First-principles data

PET-OMat-S (machine-learned potential) run on ordered Ta0.5Nb0.5 (space group No. 65) finished: compression modulus = 176 GPa
DFT (PBE) run on CaZn2PAs (space group No. 10) finished: density of states within about 0.2 eV of the Fermi energy = 0.266 states/eV per atom
DFT (PBE) run on TlGaSe2 (space group No. 23), +2% uniaxial strain along [010] finished: directional harmonic mean hole mass ⟨1/mh*⟩⁻¹ = 0.552 m_0, strain energy per atom = 0.838 meV/atom, uniaxial stress σ (positive in tension) = 0.516 GPa
DFT (PBE) run on TiPt2NiSi4 (space group Pm), +1.5% uniaxial strain along [010] finished: density of states within about 0.2 eV of the Fermi energy = 0.566 states/eV per atom, strain energy per atom = 1.071 meV/atom, uniaxial stress σ (positive in tension) = 1.487 GPa
revPBE run on TiSiO4 (space group No. 65) finished: conduction-band effective mass = 0.85 m_0
r2SCAN meta-GGA run on In3Ga3N4As2 (space group P3m1) (remark: doubtful: it includes the strain energy of another functional's geometry) finished: formation enthalpy = -0.03 eV atom⁻¹
DFT (PBEsol) run on LiPdAl2 (space group No. 225) finished: density of states within about 0.2 eV of the Fermi energy = 0.224 states/eV per atom, Fermi-surface average of vF = 10.73 10⁵ m/s
PET-OMat-S (machine-learned potential) run on A15 V3Sb (space group No. 223) finished: volume = 15.0 Å^3/atom [lab value: volume 14.71 Å³/atom (diffraction)]
DFT (PBEsol) run on Cu3Au-type Pt3Pb (remark: doubtful) finished: Fermi-surface average of vF = 3.035 10⁵ m/s
DFT-LDA run on Li2NiIn (space group No. 216), -2.4% biaxial strain in the (111) plane finished: volume = 13.3 Å^3/atom
HSEsol run on Y3Sc2InN6 (space group No. 10), -0.75% uniaxial strain along [100] finished: calculated energy gap = 1.46 eV
DFT (PBEsol) run on FeCoNi (space group No. 107) finished: intraband plasma energy for polarisation parallel to the c axis = 5.704 eV, ρ0λ averaged over transport directions = 6.322 10⁻¹⁶ Ω m², ab-plane ρ × λ = 5.681 10⁻¹⁶ Ω m², ρλ along the c-axis = 8.164 10⁻¹⁶ Ω m²